Measurements on Zr3Hg (Pm-3n) find a volume of 21.48 Å³/atom (diffraction). Within LDA, Cr3Si-type Zr3Hg is found to have a volume of 20.4 Å³ per atom.
Within revPBE+D3(BJ), Ag3Cl2Br (P-6m2, No. 187) is found to have a lowest optical phonon at the zone centre (negative if imaginary) of 12.94 cm⁻¹.
As measured, unstrained CsSnCl1.5Br1.5 (alloy, Pm-3m) has a band gap of 2.26 eV (diffuse reflectance). Cs2Sn2Cl3Br3 (Pmm2, No. 25) (biaxially strained by +2.4% in the (001) plane, cell otherwise fixed) was studied in HSE06, where its calculated band gap equals 1.71 eV.
Within PBEsol, InGaPAs (Pm, No. 6) is found to have a volume of 24.0 Å³ per atom.
Within PBE, Ta2WSi6 (C222, No. 21) is found to have a density of states within about 0.2 eV of the Fermi level of 0.284 states/eV per atom.
Within PET-OMat-S (machine-learned potential), SnGeS2 (P4/mmm, No. 123) is found to have a volume of 22.7 Å³ per atom.
NbO2 (C2/m) (+0.75% biaxial strain in the (001) plane) was studied in PBE, where its longest distance from Nb to its first shell of neighbours equals 2.578 Å and its strain normal to the (001) plane equals -0.579 %.
RuCo2Si6 (P-3m1, No. 164) was studied in PBEsol, where its lattice constant a equals 3.775 Å, its lattice constant c equals 9.647 Å, its density equals 5.404 g/cm³ and its mean distance to the nearest neighbour equals 2.288 Å.